Calculations on CaTeO3 (P21) with r²SCAN yield a volume of 17.2 Å³ per atom. When CaTeO3 (P21) is measured, the volume is 17.48 Å³/atom (diffraction).
Calculations on Hf3Li4S8 (R-3m, rhombohedral) with r2SCAN+rVV10 yield a volume of 19.8 Å³ per atom.
With r²SCAN, we obtain for Ru2Sc3Zn (P4/mmm, tetragonal) a volume of 17.1 Å³ per atom.
Calculations on Zr2Au3Al4 (Cmce) with r²SCAN yield a volume of 17.6 Å³ per atom.
Calculations on Ru3Sc2Si4 (C2/c, monoclinic) with r²SCAN yield a volume of 14.7 Å³ per atom. When it is measured, the volume is 14.74 Å³/atom (293 K, diffraction).
Calculations on KS2Zr (R-3m, rhombohedral) with r²SCAN yield a volume of 22.5 Å³ per atom.
With r²SCAN, we obtain for SmCu2Si2 (I4/mmm) a volume of 16.0 Å³ per atom.
Calculations on La4SSb3 (P2/c, monoclinic) with r²SCAN yield a volume of 32.9 Å³ per atom.
With r²SCAN, we obtain for Ca2PbPt2 (C2/c, monoclinic) a volume of 23.1 Å³ per atom.
With r2SCAN0, we obtain for LuO3Y (P6_3/mmc, hexagonal) a volume of 14.5 Å³ per atom.
Calculations on Fe8Ir (R-3, rhombohedral) with r²SCAN yield a volume of 12.1 Å³ per atom.
Calculations on AgMnVO4 (Pnma) with r2SCAN+U yield a volume of 12.5 Å³ per atom.
With r²SCAN, we obtain for Ge3Ti5 (P6_3/mcm, hexagonal) a volume of 16.0 Å³ per atom. When Ge3Ti5 (P63/mcm) is measured, the volume is 16.06 Å³/atom (diffraction).
With r2SCAN+rVV10, we obtain for ordered Sc1.5Al0.5N (P6_3/mmc, hexagonal) a volume of 14.4 Å³ per atom.
With r²SCAN, we obtain for HoPtIn (P-62m) a volume of 21.3 Å³ per atom.
Calculations on C8IrNb15 (Cm, monoclinic) with r²SCAN yield a volume of 13.9 Å³ per atom.
Calculations on LiNpO4 (P2_1/c, monoclinic) with r²SCAN yield a volume of 13.1 Å³ per atom.
With r²SCAN, we obtain for YNiGa2 (Cmcm) a volume of 17.1 Å³ per atom. In experiments on it, the volume is 17.18 Å³/atom (diffraction).
Calculations on Fe7Mo6 (R-3m, rhombohedral) with r²SCAN yield a volume of 13.3 Å³ per atom.
Calculations on orthorhombic perovskite GeO3Zn with r²SCAN yield a volume of 9.3 Å³ per atom.
With HSE, we obtain for Bi14O20(SO4) (Cm) a volume of 17.1 Å³ per atom.
Calculations on Co13Pd2 (P-1, triclinic) with r²SCAN yield a volume of 11.6 Å³ per atom.
Calculations on RuSb (Pnma, orthorhombic) with r2SCAN+rVV10 yield a volume of 18.3 Å³ per atom. In experiments on RuSb (Pnma), the volume is 18.15 Å³/atom (diffraction).
Calculations on Cd2TeSe (P-4m2) with HSE yield a volume of 32.0 Å³ per atom.
With HSEsol, we obtain for clinopyroxene CaGe2O6Zn (C2/c, monoclinic) a volume of 11.7 Å³ per atom. Measurements on CaGe2O6Zn (C2/c) find a volume of 12.01 Å³/atom (298 K, diffraction).
Calculations on CoSn (P6/mmm) with r²SCAN yield a volume of 17.1 Å³ per atom.
Calculations on As2Ge3Te6 (R-3m, rhombohedral) with vdW-DF-cx yield a volume of 26.7 Å³ per atom.
Calculations on OTa54 (P-4m2, tetragonal) (spin polarization neglected) with r²SCAN yield a volume of 17.9 Å³ per atom.
Calculations on BiScO4 (Cmmm) with r²SCAN yield a volume of 12.9 Å³ per atom.
Calculations on CuMnO4V (Cmcm, orthorhombic) with r2SCAN+U yield a volume of 11.6 Å³ per atom. Experimentally, it has a volume of 11.67 Å³/atom (293 K, diffraction).
Calculations on Hf2Sn (P6_3/mmc, hexagonal) with r²SCAN yield a volume of 21.3 Å³ per atom.
With r²SCAN, we obtain for Hf2N3Ti (I4/mmm, tetragonal) a volume of 11.0 Å³ per atom.